DFT results

1. MnFe2O3 (Cmmm): r²SCAN maximum local spin moment 4.510 μB
2. triclinic HFeO2 (P-1, No. 2): LDA maximum local spin moment 3.870 μB [lab value: HFeO2 (α (goethite), Pnma): ordered moment = 4 μB (for Fe)]
3. Hg2NiNb2O8 (C2/c): r²SCAN maximum local spin moment 1.700 μB
4. 4H-BaMnO3: LDA+U (remark: not the ground state) maximum local spin moment 2.867 μB [lab value: BaMnO3 (P63cm): ordered moment = 1.31 μB (for Mn, at 1.7 K, by neutron diffraction, on a powder)]
5. trigonal Hg2Fe2Nb2O9 (P-3c1, No. 165): PBE+U maximum local spin moment 4.280 μB
6. orthorhombic V5MnO9F3 (Amm2, No. 38): r²SCAN maximum local spin moment 4.350 μB
7. rhombohedral NiHfO3 (R-3, No. 148): HSE maximum local spin moment 1.734 μB
8. orthorhombic MnSeO4 (Cmcm, No. 63), magnetic moments reversed on every other (001) plane: SCAN maximum local spin moment 4.516 μB, energy relative to the FM-initialized state -24.54 meV per Mn atom [lab value: MnSeO4 (α, NiSO4 type, Cmcm): ordered moment = 4.76 μB (for Mn, 5 K, neutron diffraction)]